Computed values

[HSE06] B₂PN [#115]: volume = 9 Å³/atom
[PBEsol] PdPt₃B₂ [#6]: volume = 13 Å³/atom
[LDA] ordered Cd₀.₂₅Zn₀.₅Hg₀.₂₅Se₀.₂₅Te₀.₇₅ [#8]: volume = 29 Å³/atom
[SevenNet-l3i5 (machine-learned potential)] Sc₃Se₂S₂ [#12]: volume = 22 Å³/atom
[LDA] SrCuGe₃ [#107]: volume = 19 Å³/atom
[rVV10] Zr₃SeS₅ [#146], (0001) plane strained biaxially by +1%: volume = 24 Å³/atom
[rigid-ion Morse (force field)] Ba₂Sc₂O₅ [#123]: volume = 16 Å³/atom
[r2SCAN] YScV₂O₈ [#82], (001) plane strained biaxially by -1.5%: volume = 11 Å³/atom
[r2SCAN] ordered Sn₀.₅Ge₀.₂₅Si₀.₂₅ [#25], (001) plane strained biaxially by +1.5%: volume = 28 Å³/atom
[LDA] L10 FePt [P4/mmm], at 3 GPa: volume = 13 Å³/atom; vs measured: FePt (P4/mmm) at ambient pressure: volume = 13.70 Å³/atom (diffraction)
[r2SCAN] VAu₅ [#10]: volume = 17 Å³/atom
[optB86b-vdW] Mg₂Pd [#139]: volume = 18 Å³/atom